{"formula": "cesium hexaiodostannate", "sg": "Fm-3m", "xc": "DFT-r2SCAN", "V/N [Å³/atom]": 46, "experimental value": "volume 43.67 Å³/atom (293 K, diffraction)"}
{"formula": "NaFeC3N3", "sg": "R3c", "case": "no spin", "xc": "DFT-r2SCAN", "ρ_calc [g/cm3]": 2.40, "cohesion energy [eV/atom]": 5.43, "experimental value": "NaFeC3N3 (phase not stated): density 2.22 g/cm³ (theoretical (crystallographic) density)"}
{"formula": "PbTlBrCl2", "sg": "Cmcm", "xc": "a fit to the RPA's screening (on r²SCAN's bands)", "inverse screening radius [Å⁻¹]": 1.17}
{"formula": "IrTiGe", "sg": "Pnma", "case": "no spin", "xc": "DFT-r2SCAN", "theoretical band-gap energy [eV]": 0.0, "experimental value": "IrTiGe (Pnma): band gap 0 eV (a metal, no gap)"}